First-principles data

When triclinic C16H20Te2 [#2] is calculated with DFT-LDA (remark: doubtful), the me* is 2.02 m₀.
We ran GGA-PBEsol on rhombohedral KBiHf2O6 [#146] and found that its calculated minimum direct energy gap is 3.487 eV.
We ran r2SCAN meta-GGA on orthorhombic BaPd3O4 [#65] and found that its D_calc is 6.687 g/cc, its average nearest-neighbor distance is 2.126 Å, its unit cell dimension a is 5.830 Å, its cell length b is 11.55 Å, its c-axis lattice parameter is 3.841 Å and its average nearest-neighbor distance at the 4-coordinate Pd site is 2.035 Å.
When orthorhombic HfZrNi8As4 [#65] (+1% isotropic strain within the (100) plane) is calculated with r2SCAN meta-GGA, the longest Ni–X distance (X = first-shell neighbor) is 2.610 Å and the perpendicular strain ε⊥ along the (100) normal is -0.953 %.
We ran r2SCAN meta-GGA on tetragonal TaRh [#129] and found that its density of states N(E) averaged over approximately EF ± 0.2 eV is 0.843 states/eV per atom.
When Pt5PdZn4 [P4/mmm] is calculated with MACE-MPA-0 (machine-learned potential), the Hill shear modulus is 65.59 GPa, the E_Hill is 175.3 GPa, the elastic stiffness c11 is 289.1 GPa, the elastic stiffness c12 is 100.4 GPa, the elastic stiffness c13 is 151.0 GPa and the elastic stiffness c33 is 227.4 GPa.
When tetragonal ZrNbSi2Sb2 [#99] is calculated with HSE06 hybrid DFT (remark: doubtful: it includes the strain energy of another functional's geometry), the formation energy per atom is -0.61 eV atom⁻¹.
We ran r2SCAN meta-GGA on trigonal Ca3TaTi2O9 [#164] and found that its volume per atom is 12.0 Å3/atom.
We ran HSE06 hybrid DFT on trigonal LaTiNi2Ge2 [#164] (remark: doubtful: it includes the strain energy of another functional's geometry) and found that its formation energy per atom is -0.83 eV atom⁻¹.
We ran WC on Co2Pb3 [P-3m1] and found that its net magnetic moment μ is 0.25 μB/atom.
When tetragonal W4Mo3 [#139] (-1% [110] uniaxial strain) is calculated with EAM (force field), the strain-induced change in total energy is 1.808 meV/atom and the axial stress under uniaxial loading (tensile positive) is -3.646 GPa.
We ran r2SCAN meta-GGA on monoclinic CaOF [#12] and found that its bulk modulus B is 94 GPa.
When hexagonal Ti2ZnN [#194] (+2% isotropic strain within the (0001) plane) is calculated with GGA-PBEsol, the volume per atom is 13.2 Å3/atom.
When hexagonal Cu6InSn [#187] is calculated with r2SCAN meta-GGA, the reflectivity at 589 nm is 57.14 %, the index of refraction at 589 nm is 2.430, the Im(ñ) at 589 nm is 3.303, the index of refraction at 193 nm is 1.176 and the Im(ñ) at 193 nm is 1.970.
When monoclinic GeSSe [#6] is calculated with rev-vdW-DF2, the density of states N(E) averaged over approximately EF ± 0.4 eV is 0.248 states/eV per atom.
We ran HSE06 hybrid DFT on Li2KAsI6 [R-3] and found that its formation energy per atom is -1.00 eV atom⁻¹.
When orthorhombic Cs2PtSb2 [#63] is calculated with DFT-LDA (remark: doubtful: it includes the strain energy of another functional's geometry), the formation energy per atom is -0.48 eV atom⁻¹.
When triclinic Ga6AlBN4As4 [#1] is calculated with r2SCAN meta-GGA, the unit cell dimension a is 6.714 Å, the cell length b is 6.776 Å, the c-axis lattice parameter is 7.048 Å, the D_calc is 5.417 g/cc, the average nearest-neighbor distance is 1.976 Å and the minimum first-shell coordination distance d_min of Al is 1.857 Å.
We ran GGA-PBEsol on orthorhombic Cs4Mg2SnSi [#38] and found that its formation energy per atom is -0.07 eV atom⁻¹.
We ran r2SCAN+D3(BJ) on TeCl [P-1] (remark: doubtful) and found that its me* is 0.32 m₀.
When orthorhombic Mn3Cu [#59] is calculated with r2SCAN meta-GGA (remark: doubtful), the density of states N(E) averaged over approximately EF ± 0.4 eV is 0.768 states/eV per atom, the spin polarization near EF is -33.56 % and the largest on-site spin moment is 2.919 μB.
We ran HSE06 hybrid DFT on hexagonal Sr3MnN3 [#176] and found that its calculated Eg is 0.00 eV.
We ran revPBE0 on C8H8N2Se2 [C2/c] (at 3 GPa) and found that its calculated Eg is 2.22 eV.
When hexagonal SnZn2F6 [#189] is calculated with r2SCAN meta-GGA, the unit cell dimension a is 5.127 Å, the c-axis lattice parameter is 5.500 Å, the D_calc is 4.820 g/cc and the average nearest-neighbor distance is 2.087 Å.
We ran r2SCAN meta-GGA on rhombohedral Ti3MoCu3 [#160] (at 3 GPa) and found that its density of states N(E) averaged over approximately EF ± 0.2 eV is 0.834 states/eV per atom.
When rhombohedral LiTiPb2O6 [#146] (-1.5% [1-100] uniaxial strain) is calculated with GGA-PBEsol, the volume per atom is 12.5 Å3/atom.
When tetragonal Ag5Li3 [#123] (at 12 GPa) is calculated with optB88-vdW, the density of states N(E) averaged over approximately EF ± 0.2 eV is 0.318 states/eV per atom.
When orthorhombic CoNiAgCu [#25] (-1% [001] uniaxial strain) is calculated with r2SCAN meta-GGA, the density of states N(E) averaged over approximately EF ± 0.2 eV is 0.654 states/eV per atom, the mean Fermi velocity ⟨vF⟩ is 3.914 10⁵ m/s, the spin polarization near EF is -58.38 %, the largest on-site spin moment is 2.087 μB, the orbital contribution to the magnetic moment of the most magnetic element is 0.095 μB and the strain-induced change in total energy is 0.598 meV/atom.
We ran HSE06 hybrid DFT on orthorhombic MgZnS2 [#26] (-1.2% [010] uniaxial strain) and found that its calculated minimum direct energy gap is 3.830 eV, its hole effective mass (harmonic mean over directions) is 0.707 m₀, its strain-induced change in total energy is 0.741 meV/atom and its axial stress under uniaxial loading (tensile positive) is -0.907 GPa.
We ran GGA-PBEsol on beta-CuCNS [#160] and found that its calculated Eg is 2.11 eV. As measured, it has a band gap of 3.6 eV (beta, hexagonal (rhombohedral), powder, UV-visible absorption).
We ran HSE06+D3(BJ) on monoclinic C2MgN2Se2 [#14] (remark: doubtful: it includes the strain energy of another functional's geometry) and found that its formation energy per atom is -0.03 eV atom⁻¹.
When tetragonal Ba2PdHg3Ga4 [#115] (in the unit cell of Ba2PdAu3Ga4) is calculated with r2SCAN+SOC, the density of states N(E) averaged over approximately EF ± 0.2 eV is 0.376 states/eV per atom.